Calculated properties

* rhombohedral Ag6Cu (space group R-3, #148): AM05 atomic volume 16.0 Å³ per atom
* trigonal BaMnZnF6 (space group P312, #149): MACE-MPA-0 (machine-learned potential) atomic volume 17.0 Å³ per atom
* CrAsS4 (space group C2/m), started as C2/m (form 1): rVV10 atomic volume 21.3 Å³ per atom
* alpha-Gd: DFT-PBEsol atomic volume 31.4 Å³ per atom [observed: volume 33.10 Å³/atom (diffraction)]
* triclinic C8H12N4 (space group P-1, #2), 0.5 GPa: PET-OMAD-S+D3(BJ) (machine-learned potential) atomic volume 8.6 Å³ per atom [observed: C8H12N4 (P-1) at ambient pressure: volume 9.86 Å³/atom (183 K, diffraction)]
* tetragonal KCuBi2O2Se2 (space group P-4m2, #115): DFT-PBEsol atomic volume 19.6 Å³ per atom
* monoclinic Cd4ZnHgSe5Te (space group Cm, #8), +3% strain applied along the [001] axis: Stillinger-Weber (force field) atomic volume 28.1 Å³ per atom
* Zr2RhNiCu2In2 (space group P-4m2): DFT-PBEsol atomic volume 16.0 Å³ per atom
* tetragonal NiPt6In (space group P4/mmm, #123): DFT-r2SCAN atomic volume 15.2 Å³ per atom
* rhombohedral Sn3CdS2Se2 (space group R-3m, #166): DFT-r2SCAN atomic volume 24.8 Å³ per atom
* orthorhombic Ti2Ta2CoAl7 (space group Imm2, #44): DFT-PBEsol atomic volume 15.1 Å³ per atom
* Ti3MoN4 (space group R-3m), +2% biaxial strain in the (0001) plane: DFT-PBEsol atomic volume 9.6 Å³ per atom
* monoclinic CH3Cl (space group P21/c, #14), 2 GPa: r²SCAN+D3(BJ) atomic volume 10.2 Å³ per atom
* elpasolite Cs2NaScCl6, under biaxial strain of -2% in the (001) plane: DFT-r2SCAN atomic volume 28.2 Å³ per atom
* Cu5PdNi2 (space group I4/mmm): SevenNet-l3i5 (machine-learned potential) atomic volume 12.0 Å³ per atom
* PbO (space group Amm2): DFT-r2SCAN atomic volume 25.3 Å³ per atom [observed: PbO (P4/nmm): volume 19.68 Å³/atom (77 K, diffraction)]